We ran r²SCAN on Pb2WO5 [C2/c] and found that its net moment is 0.00 μB/atom.
We ran GGA-PBEsol on L12 Fe3Pt [Pm-3m] and found that its net moment is 0.00 μB/atom. In experiments on Fe0.75Pt0.25 (alloy, Fm-3m), the saturation moment per atom is 2.02 μB (experiment).
When La2GaGe2 [Cmcm] is calculated with GGA-PBE, the net moment is 0.00 μB/atom.
We ran r²SCAN on trilithium heptaphosphide [R3c] and found that its net moment is 0.00 μB/atom.
When Zr2TiO3 [P-62m] is calculated with r2SCAN+U (remark: the magnetic order is undecided), the net moment is 0.00 μB/atom.
We ran rVV10 on YPI [P21/c] and found that its net moment is 0.00 μB/atom.
We ran GGA-PBE on CeIr2Ge2 [P4/nmm] and found that its net moment is 0.00 μB/atom.
When EuAl(BO3)2 [R-3] is calculated with r²SCAN, the net moment is 0.60 μB/atom.
We ran r2SCAN+U on Na3TiF6 [P21/c] (remark: the magnetic order is undecided) and found that its net moment is 0.10 μB/atom.
We ran r2SCAN+rVV10 on Al3SbSe4 [Pnma] and found that its net moment is 0.00 μB/atom.
When LaBe2H7 [P2_1] is calculated with r²SCAN, the net moment is 0.00 μB/atom.
We ran r2SCAN+rVV10 on MgCr2VS6 [R-3] and found that its net moment is 0.70 μB/atom.